Calculated properties

Compound  Symmetry  System  observed  Method  Remark  Result
tetragonal MgSc2Ni(110)  P4/mmm  slab thickness = 6.8 Å  -  r²SCAN+rVV10  -  surface energy 1.36 J/m²
tetragonal Cr2As  P4/nmm  -  -  PBEsol+DMFT  -  largest lasting moment of a d shell in the paramagnet 3.614 μB; largest instantaneous moment of a d shell 3.848 μB
cubic Cu5Sn  F-43m  -  -  DFT (r2SCAN)  -  density of states within about 0.4 eV of the Fermi level 0.375 states/eV per atom
orthorhombic silver tetrathiophosphate  Pmn2_1  point defect Ir(P), 1 out of 4  undoped Ag3PS4 (Pmn21): optical gap 2.43 eV (at room temperature, by diffuse reflectance)  rVV10  -  theoretical widest gap near the Fermi level 0.502 eV; theoretical gap between filled and empty levels 0.502 eV
cubic Hf2Ir6B  Fm-3m  -  -  mBEEF  -  volume 14.0 Å³ per atom
triclinic Nb12Al13Co  P1  middle one of the dopant pairs  -  BEEF-vdW  doubtful: it includes the strain energy of another functional's geometry  interaction energy of the pair (negative for attraction) 0.250 eV
SrCa2Zn2  -  (100) thin film, ≈9-Å-thick layer with the outermost Ca substituted by Mg, indices in the ordered crystal's lattice basis  -  DFT (r2SCAN)  doubtful  density of states within about 0.2 eV of the Fermi level 0.714 states/eV per atom
tetragonal Mg2Zr2Ti(110)  I4/mmm  slab thickness = 8.5 Å  -  DFT-LDA  -  work function 3.80 eV
hexagonal Zr4ZnN3  P6_3/mmc  neutral point defect V(Zn), 48-site supercell, all Δμ = 0 relative to the elemental phases  -  DFT (r2SCAN)  -  formation energy 2.23 eV
Sr2Sc2O5  C2/m  -  -  hybrid DFT (HSE06)  -  theoretical smallest direct gap 5.255 eV
monoclinic TiTa2C2  C2/c  point defect N(C), 1 out of 12  -  hybrid DFT (HSE06)  -  substitution energy -1.15 eV
orthorhombic ordered AlAs0.5Sb0.5(010)  Pmc2_1  slab thickness = 7.2 Å  -  hybrid DFT (HSE06)  -  surface energy 0.58 J/m²